DFT results

Task: estimate the LDA result for As1 F1 S3 Se2 in P1, No. 1.
Answer: volume 21 Å³/atom

Task: estimate the SevenNet-l3i5 (machine-learned potential) result for Heusler HfPd2Sn in Fm-3m, No. 225 (+0.8% isotropic strain within the (001) plane).
Answer: volume 18 Å³/atom

Q: What does PBEsol give for O1 Ti6 in P-31m, No. 162 (-2% isotropic strain within the (11-20) plane)?
A: The volume is 14 Å³/atom.
In experiments on unstrained O1 Ti6 (P-31m), the volume is 15.43 Å³/atom (diffraction).

Q: What does PBEsol give for Ga2SiS in I-42d?
A: The volume is 21 Å³/atom.

Task: estimate the r2SCAN result for Ag5 Br1 I4 in I4/mmm, No. 139 (-1% isotropic strain within the (110) plane).
Answer: volume 28 Å³/atom

Q: What does r2SCAN give for Ag3 Au1 Se2 in R32, No. 155?
A: The volume is 22 Å³/atom.
Experimentally, Ag3 Au1 Se2 (I4132) has a volume of 20.62 Å³/atom (diffraction).

Q: What does PBEsol give for Rh2 Ti1 in Cmmm, No. 65 (-0.5% isotropic strain within the (001) plane)?
A: The volume is 14 Å³/atom.

Task: estimate the PBEsol result for Ag2 Ga1 In1 Se4 in I-4, No. 82.
Answer: volume 26 Å³/atom

Q: What does PET-OMAD-S (machine-learned potential) give for Ge1 Pb1 Si1 Sn1 in I212121, No. 24?
A: The volume is 29 Å³/atom.

Task: estimate the r2SCAN result for Cd1 Hg3 Te4 in I-42m, No. 121.
Answer: volume 35 Å³/atom

Q: What does SCAN+rVV10 give for 3C-carborundum?
A: The volume is 10 Å³/atom.
Measurements on it find a volume of 10.35 Å³/atom (diffraction).

Task: estimate the LDA result for cubic double perovskite strontium aluminum tantalate.
Answer: volume 11 Å³/atom

Task: estimate the GFN1-xTB (tight binding) result for Al4 As1 N1 P2 in Pmm2, No. 25.
Answer: volume 19 Å³/atom

Q: What does TM give for Cu3 Ru1 in Pmmm, No. 47?
A: The volume is 12 Å³/atom.

Task: estimate the r2SCAN result for NbSn2 in I4/mcm.
Answer: volume 22 Å³/atom
Experiment gives NbSn2 (Fddd) a volume of 22.12 Å³/atom (diffraction).

Q: What does r2SCAN give for NaPdPS4 in I4/mcm?
A: The volume is 24 Å³/atom.
As measured, it has a volume of 23.33 Å³/atom (diffraction).